* rhombohedral SbI3 (space group R-3), +0.5% biaxial strain in the (0001) plane: PBE calculated VBM–CBM gap 2.0 eV; vs lab value: unstrained SbI3 (R-3): band gap = 2.3 eV
* platinum silicide (space group #216): AM05 ΔEf -0.3 eV/atom; vs lab value: PtSi (Pnma): formation enthalpy = -120 kJ/mol (298.15 K)
* AlBi2O6Ti (space group #123), at 6 gigapascals: SCAN N(E) within ~0.2 eV of EF 0.277 states/eV per atom
* MnMoP2 (space group P-6m2), at 3 GPa: r2SCAN net spin moment 0.0 μB per atom
* rocksalt germanium selenide: SCAN (remark: doubtful: it includes the strain energy of another functional's geometry) ΔEf -0.2 eV/atom; vs lab value: GeSe (Pnma): formation enthalpy = -50.3 kJ/mol (298.15 K, fluorine combustion calorimetry)
* WMoSSe3 (space group P3m1), +2% biaxial strain in the (0001) plane, other dimensions held: PBE0@PBE calculated minimum direct energy gap 2.502 eV
* S8TaZr3 (space group #10), at the lattice parameters of Zr3TaSe8: r²SCAN+D3(BJ) average nearest-neighbor distance 2.540 Å, ⟨dNN⟩ (S site, 3-fold coordination) 2.569 Å
* F6FeKRb2 (space group #225): PBEsol volume per atom 17 Å³ per atom; vs lab value: volume = 17.44 Å³/atom (293 K, diffraction)